First-principles data

Crystal, Space group, Functional, Result, expt.
monoclinic Li2ZrF6 (lithium hexafluorozirconate), "C2/c, #15", r2SCAN, density 3.98 g/cm³; energy above competing phases 37 meV/atom; cohesive energy 5.22 eV/atom, -
rhombohedral KBi3O6 (potassium bismuth oxide), "R3, #146", r2SCAN, electronic permittivity by r2SCAN 6.07, -
tetragonal Pt-Cu-Al compound PtCu4Al2, "I4/mmm, #139", "r2SCAN, from the optical spectrum", plasma energy of the free electrons 7.18 eV, -
tetragonal Li4PCl, "I41/a, #88", r2SCAN, calculated least direct gap 2.75 eV, -
rhombohedral CaScO2 (calcium scandium oxide), "R-3m, #166", r2SCAN, volume 12.1 Å³ per atom, -
orthorhombic Sr-Pd-Al compound Sr2Pd2Al, "Fdd2, #43", r2SCAN, volume 24.7 Å³ per atom, "volume = 24.52 Å³/atom (293 K, diffraction)"
tetragonal NaBaLuF6 (sodium barium lutetium fluoride), "I-4, #82", "r2SCAN, of the electrons alone, at long wavelengths", refractive index 1.429; birefringence 0.015, -
orthorhombic KNa5H5F, "Pmmn, #59", r2SCAN+rVV10, calculated band gap 4.06 eV, -
tetragonal Mg2TiNiH6 (magnesium titanium nickel hydride), "P4/mmm, #123", r2SCAN+rVV10, largest atomic moment 0.57 μB; magnetisation 0.00 T; size of the spin polarisation at Fermi level 0.0 %; lead of parallel spins over the best other order -62 meV per magnetic atom, -
tetragonal In4SiO4, "I41/a, #88", r2SCAN, net magnetic moment 0.00 μB per atom, -
Au2O(SeO3)2, Pba2, r2SCAN, net magnetic moment 0.00 μB per atom, -
LiNiSi, P-3m1, PBE, formation energy -0.43 eV per atom, -
LaCuAl3, I4mm, r2SCAN, formation energy -0.51 eV per atom, -
tetragonal K2F3 (potassium fluoride), "I4/mmm, #139", "G₀W₀@r2SCAN (without spin-orbit coupling, for such light atoms)", calculated least direct gap by G0W0 with spin-orbit coupling 5.39 eV; calculated excess of the least direct gap over the band gap by G0W0 with spin-orbit coupling 0.02 eV, -
cubic Na-Y-Hg compound Na3YHg4, "Im-3m, #229", r2SCAN, formation energy -0.29 eV per atom, -
triclinic YBr4O2(ClO2), "P-1, #2", r2SCAN+rVV10, net magnetic moment 0.00 μB per atom, -